orthorhombic TaGaF₅ (space group Immm) | LDA (remark: doubtful: it relaxed to a cell whose proportions differ from the given one's by over 8%) | formation energy -2.43 eV/atom
orthorhombic WNb₆ (space group Fmmm), -2.4% uniaxial deformation along [100] | MACE-MPA-0 (machine-learned potential) | strain energy per atom 6.927 meV atom⁻¹ | uniaxial stress (+ tensile, − compressive) -5.074 GPa
GeAsSe, 2D slab, ε_biax = +2% in plane | PBEsol | lowest optical-branch frequency at the BZ center (negative for an imaginary mode) 24.35 cm^-1
orthorhombic CsGaSeTe (space group Fmmm) | PBE (remark: doubtful) | effective mass of electrons 0.47 m0
orthorhombic ordered Mg₀.₂₅Zn₀.₇₅S (space group Pmm2) | LAK | V/N 20.9 Å^3/atom
CdI2-type hafnium diselenide, shear strain of +1.2% between the [11-20] and [0001] directions | PBE+D3(BJ) | lowest optical-branch frequency at the BZ center (negative for an imaginary mode) 98.49 cm^-1
TiVO4 (space group I-4m2), started as F222 | SCAN (remark: doubtful: it includes the strain energy of another functional's geometry) | relative energy vs. the Pmn21 polymorph -38.22 meV atom⁻¹
monoclinic Co₃ZnCr₂O₈ (space group C2) | PBE+U | largest local spin magnetic moment μ_spin 2.680 μB
lonsdaleite (carbon) | SCC-DFTB (tight binding) | V/N 5.6 Å^3/atom [experiment: volume = 5.66 Å³/atom (diffraction)]
tetragonal HfZr₂CN₂ (space group I4mm) | MACE-MPA-0 (machine-learned potential) | formation energy -1.55 eV/atom
rock-salt LaAs (space group Fm-3m) | PBE | bulk modulus B 67 GPa [experiment: bulk modulus = 92 GPa]
cubic perovskite cesium cadmium fluoride | PBE | lowest optical-branch frequency at the BZ center (negative for an imaginary mode) 73.38 cm^-1 | average electronic part of the relative permittivity 2.611 | direction-averaged n(0) 1.616 | optical birefringence (extraordinary minus ordinary) 0.000